Simulation summary

With r2SCAN, we obtain for potassium neptunium fluoride (KNpF6) (space group Fm-3m) a cell volume per atom of 26.1 Å3/atom.
With r2SCAN, we obtain for BaRu2Xe5F22 (space group Fmmm) a cell volume per atom of 19.0 Å3/atom.
With r2SCAN, we obtain for yttrium actinium copper germanide (YAcCu2Ge2) (space group P-3m1) a cell volume per atom of 21.4 Å3/atom.
Calculations on Ca2Pd3PtAl4 intermetallic (space group P-4m2) with r2SCAN yield a cell volume per atom of 18.8 Å3/atom.
With r2SCAN, we obtain for Rb4RuO5 (space group C2) a cell volume per atom of 20.4 Å3/atom.
Calculations on Rb2Se2S (space group Cmc21) with r²SCAN+rVV10 yield a cell volume per atom of 32.5 Å3/atom.
Calculations on Nb4SnB2S (space group P-6m2) with r2SCAN yield a cell volume per atom of 15.3 Å3/atom.
With r²SCAN+U+rVV10, we obtain for magnesium nickel fluoride (MgNiF6) (space group R-3m) a cell volume per atom of 13.4 Å3/atom.
With r2SCAN, we obtain for SmPO4 (space group P21/c) a cell volume per atom of 11.9 Å3/atom. As measured, SmPO4 (P21/c) has a volume of 11.76 Å³/atom (diffraction).
With r2SCAN, we obtain for SrZrWO6 (space group P-31c) a cell volume per atom of 14.6 Å3/atom.
With r2SCAN, we obtain for barium zirconium ruthenium oxide (Ba2ZrRuO6) (space group Fm-3m) a cell volume per atom of 13.8 Å3/atom.
Calculations on Ag3 Ge1 Rb1 S4 (space group P2_1/m) with r²SCAN+rVV10 yield a cell volume per atom of 24.5 Å3/atom.
Calculations on NH4MnPO4·H2O (space group Pnma) with r²SCAN+U+rVV10 yield a cell volume per atom of 8.6 Å3/atom. In experiments on MnPH6NO5 (Pmn21), the volume is 8.86 Å³/atom (295 K, diffraction).
With r2SCAN, we obtain for potassium silver gold hydride (K2AgAuH6) (space group I4/mmm) a cell volume per atom of 14.3 Å3/atom.
With r2SCAN, we obtain for LaPd4CuGa2 intermetallic (space group R-3m) a cell volume per atom of 17.3 Å3/atom.
Calculations on Ag5 F2 O4 Se1 (space group Amm2) with r2SCAN yield a cell volume per atom of 15.7 Å3/atom.